Computed values

Formula & Space group & System & measured & Method & Result \\
\hline
Mo3FeCa2O12 & I4_1/a & - & - & r2SCAN & net magnetization 0.0 μB/atom \\
Mo4Hf3S14 (11-23) & P312 & - & - & r²SCAN+rVV10 & surface energy σ 1.0 J m-2 \\
Li2SrCa2Ge2Te4Se2 & R-3m & - & - & r2SCAN & clamped-ion dielectric permittivity ε(∞) 9.11 \\
Ti7LaO12 & P1 & - & - & r²SCAN+U & highest magnetic moment on any atom 0.80 μ_B; magnetization 0.37 T; energy of the lowest non-ferromagnetic order relative to the ferromagnetic state 7 meV per magnetic atom \\
Si3As4O12 & C2 & - & - & r2SCAN & net magnetization 0.0 μB/atom \\
Hf5ON4 & I4/m & - & - & r2SCAN & formation energy from the elements -2.0 eV per atom \\
GaSbB2O6 & R-3 & - & - & r²SCAN, calibrated & ¹²¹Sb isomer shift -12.47 mm/s \\
BeLi18Cl20 & P-42m & - & - & r2SCAN & formation energy from the elements -2.0 eV per atom \\
Sc5O4 & P-3m1 & - & - & r2SCAN & α²F-weighted log-average phonon energy from r2SCAN 22.6 meV; intrinsic London penetration depth 81 nm; coherence length ξ of the defect-free superconductor calculated with the r2SCAN functional 21 nm; r2SCAN superconducting gap anisotropy on the Fermi surface 78 %; λ⟨ω²⟩ (r2SCAN) 665 meV² \\
As2SeS2 & P2_1/c & - & - & r²SCAN+rVV10 & elastic shear modulus 15 GPa; Young modulus 36 GPa \\
SiSe2 & Ibam & - & formation enthalpy = -180 kJ/mol (298 K, thermochemical tables) & HSE06+D3 & formation energy from the elements -0.5 eV per atom \\
melilite-type Be2LiNa2F7 & - & - & volume = 11.63 Å³/atom (diffraction) & r2SCAN & average volume per atom 11 Å3/atom \\
Pb2SeS (21-34) & R-3m & - & - & r²SCAN+rVV10 & surface energy σ 0.4 J m-2 \\
SiP & R3m & - & SiP (Cmc21): volume = 20.64 Å³/atom (293 K, diffraction) & r²SCAN+rVV10 & average volume per atom 21 Å3/atom \\
TiPt2O6 & Pbcn & - & - & Boltzmann equation in r²SCAN+U & relative contribution of phonon coherences to the lattice thermal conductivity at room temperature (BTE, r2SCAN+U) 1.50 %; lattice thermal conductivity anisotropy κ_max/κ_min at room temperature (r2SCAN+U, BTE) 2.04; lowest directional κ_L at room temperature (r2SCAN+U, phonon BTE) 15.11 W/m·K; r2SCAN+U BTE mode-averaged phonon linewidth normalized by frequency at room temperature 0.87 %; orientation-averaged phonon thermal conductivity at room temperature from r²SCAN+U Boltzmann transport calculations 23.52 W/m·K \\
InHf4S7 & R-3m & (0001) surface & - & r2SCAN & surface energy σ 0.0 J m-2 \\